hexagonal Be5Sc (space group P6/mmm, hexagonal) by HISS → computed band gap E_g 0.00 eV
InS (space group Pnnm), -2.4% biaxial strain in the (100) plane by HSE06 hybrid DFT (remark: doubtful: the result may owe much to the strain of another method's geometry) → computed band gap E_g 2.60 eV [observed: unstrained InS (Pnnm): band gap 1.9 eV (single crystal, 300 K, optical measurements)]
zinc-blende magnesium selenide (space group F-43m, cubic), biaxially strained by +1.2% in the (111) plane by r2SCAN meta-GGA → computed band gap E_g 3.18 eV [observed: unstrained MgSe (zinc blende, F-43m): band gap 4.05 eV (300 K)]
trigonal Ga2STe (space group P-3m1, trigonal), under +4.5% shear between [1-100] and [0001] by r²SCAN+D3(BJ) → computed band gap E_g 1.13 eV
rhombohedral AlGaN5Sc3 (space group R3m, rhombohedral), -1.5% uniaxial strain parallel to [0001] by HSE06 hybrid DFT → computed band gap E_g 3.60 eV
LiAl3As2Se2 (space group P-4m2) by HSE06 hybrid DFT → computed band gap E_g 2.64 eV
Cd2Zn3O5 (space group R3m), on the lattice of Mg2Zn3O5 by DFT (PBEsol) → computed band gap E_g 0.00 eV [observed: Cd0.4Zn0.6O (alloy, wurtzite, P63mc): optical gap 2.95 eV (direct, electrodeposited polycrystalline film, optical transmission)]
cubic Al4ScY (space group F-43m, cubic) by HSE06 hybrid DFT → computed band gap E_g 0.00 eV
monoclinic Br6HgPdTl2 (space group C2/m, monoclinic) by HSE06 hybrid DFT → computed band gap E_g 2.41 eV
cubic AlF6Sr (space group Fm-3m, cubic), biaxially strained by +1.2% in the (001) plane by OFR2 → computed band gap E_g 0.00 eV
tetragonal ZrO2 (zirconia) (space group P42/nmc, tetragonal), +2% uniaxial strain parallel to [001] by MS-B86bl → computed band gap E_g 4.48 eV [observed: unstrained ZrO2 (tetragonal, P42/nmc): band gap 5.8 eV]
orthorhombic Al5W3 (space group Pmmm, orthorhombic), lattice fixed to that of Nb3Al5 by HSE03 → computed band gap E_g 0.00 eV